| formula | space group | system | theory | remark | result | measured |
|---|---|---|---|---|---|---|
| ordered ZnS0.75Te0.25 | Cm | -2% biaxial strain in the (001) plane | DFT (PBEsol) | doubtful | hole mass (harmonic mean over directions) 0.323 m_e | - |
| ZnSe | - | +1% biaxial strain in the (111) plane | PET-OMat-S (machine-learned potential) | - | volume 24.0 Å³/atom | unstrained ZnSe (F-43m): volume = 22.76 Å³/atom (diffraction) |
| ordered Sn0.4Si0.6C | Cm | - | DFT (PBE) | - | volume 12.6 Å³/atom | - |
| WGeO4 | Cmmm | - | AM05 | - | volume 10.5 Å³/atom | - |
| SnO | P63mc | - | r2SCAN meta-GGA | doubtful: it includes the strain energy of another functional's geometry | formation energy -0.79 eV/atom | SnO (P4/nmm): formation enthalpy = -68.4 kcal/mol (single crystal, 298 K) |
| TaZr3Si3Ge | Pmm2 | - | DFT (PBEsol) | - | density 7.353 g/cm³; mean distance to the nearest neighbour 2.670 Å; lattice constant a 3.817 Å; lattice constant b 4.769 Å; lattice constant c 7.588 Å; mean distance from the Zr site to its 12 nearest neighbours 2.936 Å | - |
| ZnHg2STe2 | P3m1 | - | MACE-MPA-0 (machine-learned potential) | without LO-TO splitting | highest zone-center phonon 246 cm-1 | - |
| LiAu | P2/m | - | DFT (PBEsol) | - | density of states within about 0.2 eV of the Fermi level 0.250 states/eV per atom | - |
| W2MoSi6 | C222 | - | DFT (PBEsol) | - | longest distance from W to its first shell of neighbours 2.662 Å | - |
| AlNO4 | I-4 | - | DFT-LDA | - | formation energy -1.39 eV/atom | - |
| LaAgOS | P3m1 | at 1.5 GPa | HSE06 hybrid DFT | - | calculated smallest direct gap 1.069 eV | - |
| quartz (SiO2) | P3_221 | - | r2SCAN meta-GGA | - | calculated band gap 6.39 eV | band gap = 9.0 eV (quartz, approximate) |